First-principles data

When cubic V2Ni (space group Fm-3m) is calculated with PET-OMat-S (machine-learned potential) (remark: without LO-TO splitting), the top zone-centre optical mode is 226 cm^-1.
When trigonal Ga2AlB3N6 (space group P3m1) is calculated with LDA, the N(E) within ~0.4 eV of EF is 0.294 states/eV per atom.
When monoclinic CrReS4 (space group P2/m) is calculated with PBEsol, the atomic volume is 15 A^3/atom.
We ran PBE on rock-salt NiO (+2% biaxial strain in the (001) plane) (remark: not the ground state) and found that its N(E) within ~0.2 eV of EF is 0.518 states/eV per atom, its average vF is 2.931 10⁵ m/s, its spin polarisation near the Fermi level is 3.26 %, its maximum spin magnetic moment on a single atom is 1.455 μ_B, its total energy per atom referenced to zero strain is 3.932 meV atom⁻¹ and its avg. in-plane stress (+ = tension) is 3.911 GPa. In experiments on unstrained NiO (Fm-3m), the ordered moment is 1.93 μB (for Ni).
We ran PET-OMAD-S (machine-learned potential) on tetragonal SrC2 (-1.5% uniaxial strain along [110]) (remark: without LO-TO splitting) and found that its top zone-centre optical mode is 1856 cm^-1. When unstrained SrC2 (I4/mmm) is measured, the highest zone-centre phonon is 1850 cm⁻¹ (powder).
We ran GLLB-SC on trigonal ZrPCl (space group P3m1) and found that its direction-averaged hole mass mh (harmonic mean) is 1.272 m_e.
When orthorhombic Ta3WNbC5 (space group Imm2) is calculated with PBEsol, the atomic volume is 11 A^3/atom.
We ran PBE on trigonal Pt2Au (space group P-3m1) (on the lattice of Pt2Pd) (remark: without LO-TO splitting) and found that its top zone-centre optical mode is 173 cm^-1.
When trigonal CuGaO2 (space group P3m1) is calculated with PBE+D3(BJ), the total magnetic moment per atom is 0.0 Bohr magnetons per atom.
When trigonal Cr5Te8 (space group P-3m1) (at 0.5 GPa) is calculated with PBE, the lattice parameter a is 7.859 angstrom, the c lattice constant is 6.103 angstrom, the volumetric mass density is 6.515 g/cm^3, the mean nearest-neighbor separation is 2.723 angstrom, the distance from chromium to the closest atom in its first coordination shell is 2.710 angstrom and the distance from Cr to its farthest first-shell neighbor is 3.052 angstrom.
When tetragonal ZrSnSe4 (space group P-4m2) (at 1 GPa) is calculated with PBE, the change in cell volume is -1.804 %.
When a nanosheet of ordered NbW0.5Mo0.5S3Se (+0.75% biaxial strain in its plane) is calculated with PBEsol, the mean nearest-neighbor separation is 2.434 angstrom, the thickness between the outermost atoms is 3.251 angstrom, the distance from sulfur to the closest atom in its first coordination shell is 2.402 angstrom and the distance from S to its farthest first-shell neighbor is 2.461 angstrom.
We ran PBE on monoclinic ordered Hf0.5Zr0.5O2 (space group P21) (-1.6% biaxial strain in the (100) plane) and found that its total energy per atom referenced to zero strain is 7.950 meV atom⁻¹ and its avg. in-plane stress (+ = tension) is -6.519 GPa.
We ran HSE06@PBE on Zn4Te3S (space group P-43m) (-1.6% biaxial strain in the (001) plane) and found that its calculated Eg (direct) is 1.947 eV.
We ran LDA on C54 TiSi2 (space group Fddd) (-1% biaxial strain in the (001) plane) and found that its N(E) within ~0.2 eV of EF is 0.361 states/eV per atom, its total energy per atom referenced to zero strain is 3.170 meV atom⁻¹ and its avg. in-plane stress (+ = tension) is -3.779 GPa.
We ran PBEsol on rhombohedral ScGa2AlO6 (space group R3) (-1.2% uniaxial strain along [0001]) and found that its atomic volume is 10 A^3/atom.
When rhombohedral LiLuO2 (space group R-3m) is calculated with PBE0@PBE, the calculated Eg (direct) is 7.542 eV.
When rhombohedral SrAl2TiO6 (space group R32) (at 1.5 GPa) is calculated with r2SCAN, the lattice parameter a is 5.181 angstrom, the c lattice constant is 12.89 angstrom, the volumetric mass density is 4.747 g/cm^3, the mean nearest-neighbor separation is 1.907 angstrom, the distance from titanium to the closest atom in its first coordination shell is 1.911 angstrom and the distance from Ti to its farthest first-shell neighbor is 1.911 angstrom.
When h-BN (space group P63/mmc) is calculated with GFN1-xTB (tight binding), the calculated band gap is 3.3 eV. In experiments on it, the band gap is 5.8 eV (hexagonal, direct).
We ran WC on tetragonal CoPtNi2 (space group P4mm) (remark: doubtful: it includes the strain energy of another functional's geometry) and found that its ΔHf is 0.0 eV atom⁻¹.
We ran PW91 on RuAg (space group P4/mmm) and found that its ΔHf is 0.6 eV atom⁻¹.
When rhombohedral ordered InP0.5Sb0.5 (space group R3m) is calculated with MACE-MPA-0 (machine-learned potential), the atomic volume is 31 A^3/atom.
When PtCuAl2 (space group P-3m1) is calculated with PBEsol (remark: without LO-TO splitting), the top zone-centre optical mode is 275 cm^-1.
When cubic LaAlO3 (space group Pm-3m) (at 2 GPa) is calculated with HSE06@PBE, the calculated Eg (direct) is 5.356 eV. Experimentally, LaAlO3 (perovskite, R-3c) at ambient pressure has a band gap of 5.6 eV.